First-principles data

We ran DFT (r2SCAN) on In2GaAsSb2(010) [No. 44] (13.3 Å film) and found that its ionization energy is 4.64 eV. We ran DFT (PBEsol) on the neutral Se self-interstitial (Se_i) in manganese selenide [No. 166] (28-atom cell) and found that its largest shift of a host atom is 1.595 Å. We ran DFT (PBEsol) on a neutral vacancy on the Ta sublattice (V_Ta) (site 4 of 4) in Ta5NbN6 [No. 8] (24-atom cell) and found that its mean outward shift of the defect site's first shell of neighbours is 0.107 Å and its largest shift of a host atom is 0.163 Å. When the (110) surface of zinc-blende CdS [F-43m] (8.4 Å film) is calculated with DFT-LDA (remark: doubtful: it includes the strain energy of another functional's geometry), the surface energy is 0.50 J/m2. When VNbO4(100) [No. 44] (8.0 Å film) is calculated with DFT (PBE), the largest spin moment on one atom is 1.723 μB. When Co3Fe(111) [No. 221] (8.0 Å film) is calculated with EAM (force field), the surface energy is 1.81 J/m2. When BaSrTiSnO6 [No. 47] is calculated with DFT (PBEsol), the volume is 13.0 Å³/atom. We ran DFT (PBE) on the (10-10) surface of AgHF2 [R-3m] (6.7 Å film) and found that its electron affinity is 5.37 eV. We ran r2SCAN+D3(BJ) on Si12ON15 [No. 1] and found that its largest spin moment on one atom is 0.121 μB. We ran PBE+D3(BJ) on a two-dimensional structure of Ga3SeS2 [No. 12] (2 layers) and found that its cleavage energy is 0.31 J/m2. We ran PET-MAD-S 1.6 (machine-learned potential) on fcc rhodium and found that its volume is 13.8 Å³/atom. In experiments on it, the volume is 13.75 Å³/atom (diffraction). We ran SevenNet-0 (machine-learned potential) on SnGeSi6O16 [No. 12] and found that its shear modulus (Hill average) is 160.0 GPa, its Young's modulus (Hill average) is 400.8 GPa, its highest zone-centre vibration of the computed cell is 894.8 cm⁻¹ and its energy of mixing from GeSi3O8 and SnSi3O8 in the P2/m structure is 7.225 meV/atom. We ran r2SCAN+D3(BJ) on a neutral vacancy on the Hf sublattice (V_Hf) in HfNbS4 [No. 164] (24-atom cell, from the pure elements) and found that its formation energy is 9.61 eV. When Ni3Pd5Ag2Cu2In4 [No. 8] is calculated with DFT (PBE), the density of states within about 0.4 eV of the Fermi level is 0.478 states/eV per atom. We ran MACE-MPA-0 (machine-learned potential) on MgInGaSnN4 [No. 6] and found that its volume is 14.1 Å³/atom. When Sn2GeSi [No. 160] is calculated with MACE-MPA-0 (machine-learned potential) (remark: without LO-TO splitting), the highest zone-center phonon frequency is 279 cm-1. When a neutral vacancy on the In sublattice (V_In) in CuAu-type InGaP2 (32-atom cell, from the pure elements) is calculated with revPBE (remark: doubtful: it includes the strain energy of another functional's geometry), the formation energy is 3.11 eV. We ran HSEsol on chalcopyrite zinc tin antimonide(110) (8.9 Å film) and found that its calculated smallest direct gap is 1.065 eV. Experiment gives bulk ZnSnSb2 (chalcopyrite, I-42d) a band gap of 0.4 eV (298 K). We ran DFT (PBEsol) on HfTi2N3(110) [No. 139] (6.5 Å film) and found that its mean distance to the nearest neighbour is 2.063 Å, its distance between the film's outermost nuclei is 4.545 Å and its shortest distance between two atoms is 1.979 Å. When N substituting for O (5-fold site) in Ti4O5 [I4/m] (1 in 20) is calculated with r2SCAN+D3(BJ)-ATM, the density of states within about 0.4 eV of the Fermi level is 0.398 states/eV per atom. When a neutral C interstitial in SnSi5C6 [P3m1] (36-atom cell, from the pure elements) is calculated with DFT (PBEsol) (remark: doubtful: it includes the strain energy of another functional's geometry), the formation energy is 5.11 eV. We ran DFT (PBE) on Ti2GaAl(110) [No. 47] (6.9 Å film) and found that its mean distance to the nearest neighbour is 2.768 Å, its distance between the film's outermost nuclei is 4.856 Å and its shortest distance between two atoms is 2.737 Å. We ran PBE+D3(BJ) on NbMoS4 [No. 187] and found that its lattice constant a is 3.224 Å and its lattice constant c is 11.96 Å. We ran WC on the (11-20) surface of MgHgZn2O4 [P3m1] (6.7 Å film) and found that its ionization energy is 5.36 eV. When lanthanum indate [No. 167] is calculated with revPBE, the formation energy is -2.43 eV/atom. When a Pb-for-Al substitution (Pb_Al) (next to 1 As and 3 P) in Al4P3As [No. 38] (1 in 16) is calculated with MACE-MPA-0+D3(BJ) (machine-learned potential), the substitution energy is 2.23 eV. When a neutral Li vacancy in inverse perovskite LiSrH3 [Pm-3m] (40-atom cell, from the pure elements) is calculated with optB88-vdW (remark: doubtful: it includes the strain energy of another functional's geometry), the formation energy is 3.21 eV. We ran DFT (r2SCAN) on Hf substituting for Ta in Ta2Nb3N5 [P-6m2] (1 in 8) and found that its lattice constant a is 2.953 Å, its lattice constant c is 14.40 Å, its mean distance from the doped site to its 6 nearest neighbours is 2.258 Å and its change in volume per atom is 0.455 %. When AgCuAl2 [No. 44] is calculated with PW91, the density of states within about 0.2 eV of the Fermi level is 0.253 states/eV per atom, the mean Fermi velocity is 9.164 10⁵ m/s, the shear modulus (Hill average) is 37.40 GPa, the Young's modulus (Hill average) is 99.97 GPa, the Poisson's ratio (Hill average) is 0.337 and the longitudinal speed of sound in a polycrystal is 5.002 km/s. When a two-dimensional structure of titanium diselenide is calculated with DFT (PBEsol), the lattice constant a is 3.474 Å, the mean distance to the nearest neighbour is 2.532 Å, the height between the outermost atoms is 3.091 Å and the mean distance from Ti to its 6 nearest neighbours is 2.532 Å. When a two-dimensional structure of TiSSe [No. 160] (3 layers) is calculated with DFT-LDA (remark: doubtful), the ionization energy is 6.21 eV. We ran DFT (PBE) on TaNbCP [No. 187] and found that its density of states within about 0.2 eV of the Fermi level is 0.517 states/eV per atom, its mean Fermi velocity is 4.790 10⁵ m/s, its shear modulus (Hill average) is 45.49 GPa, its Young's modulus (Hill average) is 125.7 GPa, its elastic constant C11 is 229.1 GPa and its elastic constant C12 is 208.2 GPa.